Calculated properties

Measurements on Si3N4 (amorphous) find a band gap of 5.0 eV (approximate value). revPBE predicts that willemite-II Si3N4 [No. 220] has a calculated largest energy gap near the Fermi level of 4.204 eV and a calculated occupied-unoccupied gap of 4.204 eV.
r2SCAN gives Cl substituting for S (site 3 of 5) in Cd8S5Se3 [P3m1] (1 in 15) a calculated largest energy gap near the Fermi level of 1.026 eV and a calculated occupied-unoccupied gap of 0.000 eV.
LDA gives Ga replacing Zn (Ga_Zn) in ZnSiN2 [No. 166] (1 in 7) a calculated largest energy gap near the Fermi level of 1.726 eV and a calculated occupied-unoccupied gap of 0.000 eV.
As measured, In0.5Ga1.5O3 (alloy, monoclinic beta-Ga2O3 type (dominant), C2/m) has a band gap of 4.55 eV (film). HSE06@PBE predicts that neutral antisite In on the Ga sublattice (In_Ga) (site 2 of 3) in ordered In0.5Ga1.5O3 [No. 146] (40-atom cell) has a calculated largest energy gap near the Fermi level of 3.790 eV and a calculated occupied-unoccupied gap of 3.790 eV.